Simulation summary

When Fe9Ge (C2/m) (+1.6% uniaxial strain along [001]) is calculated with MACE-MPA-0 (machine-learned potential), the average volume per atom is 12.1 A^3/atom.
We ran HSE on NbBaS<sub>3</sub> (Pm-3m) (biaxially strained by +0.5% in the (001) plane) and found that its density of states N(E) averaged over approximately E<sub>F</sub> ± 0.2 eV is 0.231 states/eV per atom, its strain energy E<sub>s</sub> is 0.711 meV/atom and its average in-plane stress (tensile positive) is 0.978 GPa.
When Rh<sub>2</sub>CrCd (P4/mmm) is calculated with r²SCAN (remark: doubtful: a missing or small moment may come from starting with too little spin, or none), the single-crystal elastic constant C33 is 279.4 GPa and the single-crystal elastic constant C44 is 98.36 GPa.
We ran r²SCAN+rVV10 on cotunnite-type SnCl<sub>2</sub> (Pnma) and found that its calculated density is 3.922 g/cm3, its nearest-neighbor distance averaged over all atoms is 2.682 Å, its lattice parameter a is 7.994 Å, its b is 4.063 Å, its cell length c is 9.885 Å and its average Cl-site bond length (first coordination sphere) is 2.710 Å. As measured, it has a density of 3.95 g/cm³ (given as specific gravity) and a = 7.793, b = 4.43, c = 9.207 Å (diffraction, on the paper's own axes).
When In<sub>2</sub>NiCu<sub>4</sub>Ag (Pm) is calculated with SCAN (remark: doubtful: it includes the strain energy of another functional's geometry), the formation energy per atom is 0.02 eV atom⁻¹.
We ran HSE on Bi<sub>3</sub>La<sub>6</sub>PTe<sub>2</sub> (C2/m) and found that its average volume per atom is 34.0 A^3/atom.
When CdMg<sub>3</sub>F<sub>8</sub> (Cmmm) (biaxially strained by +1.5% in the (100) plane) is calculated with r²SCAN, the calculated direct band gap is 6.035 eV.
When Pd<sub>2</sub>PtFe<sub>2</sub>Mn (P2/m) is calculated with r²SCAN (remark: not the ground state; doubtful: it includes the strain energy of another functional's geometry), the formation energy per atom is -0.28 eV atom⁻¹.
When Li2ZnTi3O8 (P213) (+1.6% biaxial strain in the (001) plane) is calculated with r²SCAN, the lowest Γ-point phonon frequency excluding acoustic modes (imaginary reported as negative) is 88.78 1/cm, the average high-frequency dielectric constant is 4.575 and the directionally averaged long-wavelength refractive index is 2.139.
When Hf4SnS10 (C2/m) is calculated with r²SCAN+D3(BJ), the hole effective mass (harmonic mean over directions) is 0.836 m_e.
We ran PET-MAD-S 1.6 (machine-learned potential) on Cu<sub>2</sub>Ba<sub>2</sub>AsSbF<sub>2</sub> (P4mm) (remark: doubtful: it relaxed to a cell whose proportions differ from the given one's by over 8%) and found that its average volume per atom is 21.7 A^3/atom.
We ran r²SCANh on GaIn<sub>3</sub>TeS<sub>3</sub> (Pm) (biaxially strained by +1% in the (001) plane) and found that its calculated band gap is 1.93 eV.
When NiO (Pm-3m) is calculated with rSCAN (remark: not the ground state), the net magnetization is 1.00 Bohr magnetons per atom.
We ran revTPSS on Pd<sub>7</sub>Ta (Fm-3m) (remark: doubtful: it includes the strain energy of another functional's geometry) and found that its formation energy per atom is -0.26 eV atom⁻¹.
We ran r²SCAN on BeTe (F-43m) (ε = +2.4% along [110], all other strain components zero) and found that its effective mass of electrons is 0.37 m_e.
When Ru2CoAgAl6 (Amm2) (at 20 GPa) is calculated with HSE, the density of states N(E) averaged over approximately E<sub>F</sub> ± 0.2 eV is 0.253 states/eV per atom.